Calculated properties

Calculations on In₄ZnSb₄S (No. 160) with DFT (r2SCAN) (remark: without LO-TO splitting) yield a top optical phonon of 299 cm⁻¹. With hybrid DFT (HSE06), we obtain for ordered KI₀.₂₅Cl₁.₇₅ (No. 1) a computed band gap of 2.88 eV. Calculations on B₄PAs₂Sb (No. 160) (+0.5% biaxial strain in the (11-20) plane) with hybrid DFT (HSE06) yield a strain normal to the (11-20) plane of -0.141 %. Calculations on B19 PtV (-0.8% uniaxial strain along [010]) with hybrid DFT (HSE06) yield a volume of 13.8 Å³ per atom. Experiment gives unstrained PtV (P4/mmm) a volume of 14.08 Å³/atom (diffraction). Calculations on NbB2 (I41/amd) with DFT-LDA yield a density of states within about 0.2 eV of the Fermi level of 0.335 states/eV per atom. Calculations on Mg2TiGeO6 (R3) with DFT (r2SCAN) yield a hole mass (harmonic mean over directions) of 1.578 m_e, a shear modulus (Hill average) of 98.67 GPa, a Young's modulus (Hill average) of 251.4 GPa, a highest zone-centre vibration of the computed cell of 710.6 cm⁻¹, an energy of mixing from MgTiO3 and MgGeO3 in the R-3 structure of 24.66 meV/atom and a Poisson's ratio (Hill average) of 0.274. Calculations on Al₂GaInN₄ (No. 111) (at 5 GPa) with N12 yield a volume of 11.3 Å³ per atom. With vdW-DF3-opt2, we obtain for MgZn4SSe4 (I-4m2) (-1% uniaxial strain along [001]) an energy relative to the unstrained cell of 0.396 meV/atom and a uniaxial stress, positive in tension of -0.428 GPa.